Relaxed structures from a DFT study of Sn on Se's site in CdSe (P63mc)

They can include metastable forms and reference structures, such as a clean host or a free molecule. Learned potentials proposed many of the starting structures, and made any amorphous part.

A periodic cell (Cd24Se23Sn, charge +4), relaxed in r2SCAN+rVV10:
48
Lattice="8.6326 0 -7.0431 -4.3163 7.476 -7.0431 4.3163 7.476 7.0431" pbc="T T T"
Cd 4.325 4.959 -10.408
Cd 1.682 8.425 -10.434
Se 2.4 8.537 -7.961
Se 4.331 4.908 -7.812
Se 6.514 8.602 -7.802
Cd 0.335 9.68 -7.064
Cd 4.414 9.974 -7.06
Cd 6.39 13.634 -6.958
Cd 2.197 6.099 -6.889
Cd 6.418 6.123 -6.854
Cd 8.524 10.052 -6.944
Se 4.329 2.569 -4.421
Se -2.219 6.177 -4.401
Se -0.012 10.037 -4.417
Se 4.307 10.015 -4.446
Se 6.507 13.612 -4.361
Se 2.161 6.261 -4.259
Se 8.469 9.995 -4.341
Se 6.339 6.207 -4.239
Cd 10.606 8.74 -3.666
Cd -0.02 5.013 -3.579
Cd 2.229 8.783 -3.545
Cd 6.338 8.732 -3.43
Cd 4.356 12.409 -3.408
Cd 0.024 12.546 -3.397
Cd 4.22 4.938 -3.289
Cd 8.621 5.638 -3.235
Cd -1.62 8.371 -3.246
Cd -0.175 2.325 -1.244
Se 10.572 8.55 -0.996
Se 2.23 1.259 -0.852
Se 2.115 9.041 -0.917
Se -0.008 4.963 -0.825
Se 8.5 4.98 -0.774
Se 6.343 8.623 -0.791
Se -0.079 12.499 -0.819
Se 4.318 12.502 -0.777
Se 4.063 4.824 -0.603
Cd 2.04 6.625 -0.215
Cd 8.521 9.888 -0.036
Cd 2.108 13.67 0.002
Cd 4.342 10.038 0.11
Cd 6.324 6.18 0.164
Sn 1.956 3.633 1.014
Se 2.17 6.205 2.512
Se 6.51 6.192 2.765
Se 4.289 9.921 2.812
Cd 6.564 8.698 3.46
